First-principles data

- Zn3CdS2Se2 (P3m1), at 8 GPa: PET-OMAD-S (machine-learned potential) volume 20.0 Å3/atom
- BiNbO5 (Cc): optB88-vdW average electron effective mass 0.72 m₀
- NiFe7B4 (Amm2), at 10 GPa: DFT-PBEsol D(E) averaged from about 0.4 eV below to about 0.4 eV above EF 0.817 states/eV per atom, spin polarization near the Fermi level -13.48 %, largest local spin magnetic moment μ_spin 1.911 μ_B
- ordered In0.5Ga0.5S (P-6m2): MACE-MPA-0+D3(BJ) (machine-learned potential) polycrystalline shear modulus in the Voigt-Reuss-Hill approximation 22.24 GPa, VRH-averaged elastic modulus E 55.58 GPa, C11 87.47 GPa, C12 30.81 GPa, C13 8.23 GPa, C33 70.61 GPa
- BiNi3Mn3P2 (P-6): DFT-PBE crystal density 8.354 g/cm^3, mean nearest-neighbour (NN) spacing 2.373 angstrom, unit cell dimension a 6.201 angstrom, unit cell dimension c 3.652 angstrom, mean Bi-site bond distance (CN = 3) 2.549 angstrom
- 2H-barium manganese trioxide (P63/mmc): DFT-PBE largest local spin magnetic moment μ_spin 2.809 μ_B; vs experiment: ordered moment 1.31 μB (for Mn, 1.7 K, neutron powder diffraction)
- InCu3O2 (Cmme): DFT-PBEsol D(E) averaged from about 0.4 eV below to about 0.4 eV above EF 0.267 states/eV per atom
- rhombohedral boron subnitride B13N2, at 16 GPa: DFT-PBEsol D(E) averaged from about 0.4 eV below to about 0.4 eV above EF 0.171 states/eV per atom
- lanthanum copper oxysulfide (P4/nmm): DFT-HSE06 computed band gap 2.99 eV; vs experiment: band gap 3.1 eV
- zinc metasilicate (R32), -1% biaxial strain in the (0001) plane: DFT-PBE volume 9.1 Å3/atom; vs experiment: unstrained ZnSiO3 (C2/c): volume 11.05 Å³/atom (diffraction)
- TaVN2 (P4/mmm): DFT (LDA) formation energy per atom -1.34 eV atom⁻¹
- HgPbSe2 (R-3m), at 6 GPa: DFT-PBE D(E) averaged from about 0.2 eV below to about 0.2 eV above EF 0.197 states/eV per atom, average band velocity magnitude at EF 5.267 10⁵ m/s
- VSi3 (Pm-3n): DFT-PBEsol net magnetization 0.31 Bohr magnetons per atom
- Ge4P2BrCl, sheet, +6% uniaxial strain in its plane, at right angles to a shortest lattice vector: DFT-PBEsol (remark: doubtful) electron affinity 4.38 eV
- Mn2NdSi2 (I4/mmm): DFT-PBEsol volume 15.7 Å3/atom; vs experiment: volume 16.98 Å³/atom (diffraction)
- Ge8Si7C (Cm): DFT-PBE D(E) averaged from about 0.4 eV below to about 0.4 eV above EF 0.073 states/eV per atom